Simulation summary

Task: estimate the HSE06@PBE result for K2Au2Zr2PN3 [#42].
Answer: computed smallest direct gap 0.953 eV

Task: estimate the hybrid DFT (HSE06) result for YAlN2 [#123].
Answer: computed smallest direct gap 1.544 eV

Q: What does HSE06@PBE give for InPO3 [#160] (-1.5% uniaxial strain along [11-20])?
A: The computed smallest direct gap is 2.241 eV.

Q: What does DFT-PBE give for Hf3Zr2S10 [C2/m] (+2% uniaxial strain along [010], other dimensions held)?
A: The computed smallest direct gap is 1.001 eV.

Task: estimate the hybrid DFT (HSE06) result for CdZn3S2Se2 [#160] (+2.4% biaxial strain in the (11-20) plane, other dimensions held).
Answer: computed smallest direct gap 2.094 eV

Experiment gives unstrained W0.5Mo0.5Se2 (alloy, P63/mmc) a smallest direct gap of 1.6 eV (80 K, reflectance).
Q: What does PBE0@PBE give for ordered W0.5Mo0.5Se2 [#164] (+4.5% biaxial strain in the (0001) plane)?
A: The computed smallest direct gap is 2.165 eV.

Q: What does r²SCANh give for GeSc2Se2Te2 [#44] (-2% biaxial strain in the (001) plane) (remark: doubtful: the step to a band edge, which was taken from another method's bands, may not hold here)?
A: The computed smallest direct gap is 0.868 eV.

Q: What does GW (G₀W₀@PBE) give for cubic perovskite TlGeI3?
A: The computed smallest direct gap is 0.728 eV.